Computed values

- RbAl9Ti2O18 (space group P-3m1, trigonal): hybrid DFT (HSE06) calculated band gap 6.02 eV
- TiS3 (space group P2_1/m, monoclinic): r2SCAN+rVV10 calculated band gap 0.49 eV; vs experiment: band gap = 0.9 eV (77 K, photocurrent spectroscopy)
- Be2ZnH6 (space group Ibam, orthorhombic): hybrid DFT (HSE06) calculated band gap 5.95 eV
- pyrochlore In2Ge2O7: HSEsol calculated band gap 3.29 eV; vs experiment: In2Ge2O7 (C2/m): band gap = 4.43 eV
- SnAs2 (space group Pa-3, cubic): r2SCAN+rVV10 calculated band gap 0.00 eV
- GdFeO3 (space group Pnma): hybrid DFT (HSE06) calculated band gap 3.63 eV; vs experiment: band gap = 2.18 eV (powder, UV-vis diffuse reflectance)
- trippkeite CuAs2O4: hybrid DFT (HSE06) calculated band gap 3.55 eV
- La2ZnO4 (space group I4/mmm, tetragonal): hybrid DFT (HSE06) calculated band gap 2.12 eV
- BiIn15Se8S16 (space group Cm, monoclinic): HSEsol calculated band gap 2.25 eV
- MnZn2P2 (space group P-3m1, trigonal): hybrid DFT (HSE06) calculated band gap 0.73 eV
- m-GaTe: DD-r2SCANH with spin-orbit coupling calculated band gap 1.79 eV; vs experiment: band gap = 1.67 eV (optical absorption and photoluminescence)
- Li4Fe3Cr3V2O16 (space group P-1, triclinic): r2SCAN+U calculated band gap 0.94 eV
- TlIn2(OH)F8·H2O (space group P21/m): HSE06+D3 calculated band gap 4.15 eV
- ordered Ge0.125Si0.875C (space group F-43m, cubic): hybrid DFT (HSE06) calculated band gap 2.28 eV
- β-TeO2: HSE06+D3 calculated band gap 3.34 eV; vs experiment: optical gap = 3.7 eV (optical absorption)
- Mn3Rh4PdAgIn3 (space group P2_1, monoclinic): DFT (r2SCAN) calculated band gap 0.00 eV